Calculated properties

| compound | symmetry | case | theory | remark | result | measured |
|---|---|---|---|---|---|---|
| rutile SnO$_{2}$ | - | -3% biaxial strain in the (110) plane, other dimensions held | HSE06 | - | theoretical lowest direct bandgap 3.588 eV | unstrained SnO2 (tetragonal, P42/mnm): band gap = 3.6 eV |
| monoclinic In$_{3}$MgSr$_{2}$ | Cm | - | PBEsol | - | K$_{0}$ 37 GPa | - |
| tetragonal Na$_{2}$Rb$_{2}$SeTe | P4mm | - | r2SCAN | - | static dielectric constant κ 8 | - |
| tetragonal Pd$_{2}$SrGeP | I4mm | - | PET-OMAD-S (machine-learned potential) | without LO-TO splitting | highest phonon wavenumber at q = 0 (without LO–TO splitting) 267 1/cm | - |
| ZnTiF6 | Fm-3m | - | r2SCAN | doubtful | m$_{e}$* 7.62 m_e | - |
| rhombohedral ZnGaScO$_{4}$ | R3m | +1.5% biaxial strain in the (0001) plane | r2SCAN+D3(BJ)-ATM | - | direction-averaged optical dielectric constant 4.066; directionally averaged long-wavelength refractive index 2.016; optical anisotropy Δn (n$_{e}$ − n$_{o}$) -0.035 | - |
| orthorhombic NiSbO$_{2}$ | C222$_{1}$ | +3% uniaxial strain along [100] | LDA | - | net spin moment 0.3 μB per atom | - |
| cubic Au$_{4}$ZrMg$_{3}$ | Im-3m | - | PBEsol | - | isotropic Poisson ratio (VRH) 0.343; aggregate compressional wave velocity V$_{P}$ 3.808 km s⁻¹; aggregate shear-wave velocity V$_{S}$ 1.863 km s⁻¹; elastic Debye temperature θ$_{D}$ 237.7 K | - |
| rhombohedral ordered AlP$_{0.75}$As$_{0.25}$ | R-3m | - | PBEsol | - | lowest ω$_{opt}$(Γ) (< 0 if imaginary) 89.91 1/cm | - |
| Pd2AuSn2 | P-3m1 | - | HSE06 | - | volume per atom 20 A^3/atom | - |
| hexagonal ZnTe | P6$_{4}$22 | - | r2SCAN | - | volume per atom 26 A^3/atom | ZnTe (F-43m): volume = 28.08 Å³/atom (diffraction) |
| trigonal SnWSe$_{3}$Te | P3m1 | - | rVV10 | - | theoretical bandgap 0.0 eV | - |
| PdAg | P-6m2 | - | r2SCAN | - | crystal density 11.10 g/cm³; avg. NN distance r$_{NN}$ 2.819 Å; lattice constant a 2.819 Å; c 4.660 Å; average distance from the Pd site to its 12 nearest neighbors 2.830 Å | - |
| tetragonal SnInAgTe$_{4}$ | I-4 | - | PET-OMat-S (machine-learned potential) | - | volume per atom 36 A^3/atom | - |
| orthorhombic VCa$_{2}$O$_{3}$ | Immm | -0.8% uniaxial strain along [010] | HSE06 | - | net spin moment 0.0 μB per atom | - |
| monoclinic NiCuGe$_{3}$O$_{8}$ | Cm | - | SOGGA | - | largest local spin magnetic moment μ$_{spin}$ 1.575 μB; alloy formation enthalpy from the C2/m parent compounds Ni$_{2}$Ge$_{3}$O$_{8}$ and Cu$_{2}$Ge$_{3}$O$_{8}$ 0.930 meV per atom | - |
| KNaCdSe2 | I-4m2 | on the lattice of KNaCdTe2 | WC | - | theoretical lowest direct bandgap 0.990 eV | - |
| tetragonal AlRu$_{3}$Mo$_{2}$ | P4/mmm | - | r2SCAN | - | near-Fermi-level density of states (DOS, window half-width ≈ 0.2 eV) 0.864 states/eV per atom; intraband plasma frequency ω$_{p}$ (isotropic average) 6.566 eV; in-plane Drude plasma frequency 7.379 eV; bare c-axis plasma frequency ω$_{p}$,c 4.522 eV; direction-averaged ρλ 6.498 10⁻¹⁶ Ω m²; product of resistivity and electron mean free path in the ab plane 5.120 10⁻¹⁶ Ω m² | - |
| trigonal Th$_{2}$NSbO | P3m1 | - | r2SCAN | - | volume per atom 22 A^3/atom | - |
| hexagonal Tl$_{3}$BO$_{3}$ | P6$_{3}$/m | - | HSE06 | - | theoretical bandgap 2.1 eV | - |
| rhombohedral LaNaTe$_{2}$ | R-3m | - | PBEsol | - | volume per atom 33 A^3/atom | - |
| tetragonal PdRh$_{2}$Si$_{2}$ | P4/mbm | - | SevenNet-0 (machine-learned potential) | - | volume per atom 14 A^3/atom | - |
| rhombohedral SnCuAu$_{2}$ | R3m | -1.5% biaxial strain in the (10-10) plane, other dimensions held | SevenNet-0 (machine-learned potential) | without LO-TO splitting | highest phonon wavenumber at q = 0 (without LO–TO splitting) 184 1/cm | - |
| InGaAlBAsN3 | P1 | - | r2SCAN | - | volume per atom 13 A^3/atom | - |
| tetragonal NiIr | P4/mmm | - | HSE03 | - | theoretical bandgap 0.0 eV | - |
| tetragonal Cu$_{2}$LuLaO$_{2}$Se$_{2}$ | P4mm | -2.4% uniaxial strain along [100] | r2SCAN | - | static dielectric constant κ 20 | - |
| rhombohedral alite (Ca$_{3}$SiO$_{5}$) | - | -0.5% uniaxial strain along [0001] | rigid-ion Morse (force field) | - | volume per atom 14 A^3/atom | unstrained Ca3SiO5 (R3m): volume = 13.10 Å³/atom (diffraction) |
| AuZnAl4 | I41/amd | - | r2SCAN | - | formation energy -0.2 eV per atom | - |
| TiMoInC | P63mc | - | PET-OMat-S (machine-learned potential) | - | K$_{0}$ 139 GPa | - |
| trigonal NbTaHf | P3m1 | - | PET-OMat-S (machine-learned potential) | - | formation energy 0.0 eV per atom | - |
| MgSe | P42/mnm | +1.6% biaxial strain in the (100) plane | evGW@r2SCAN | - | theoretical lowest direct bandgap 4.766 eV | unstrained MgSe (zincblende, F-43m): band gap = 4.0 eV |
| tetragonal InRhZr$_{4}$ | P4/mmm | - | vdW-DF2 | - | volume per atom 23 A^3/atom | - |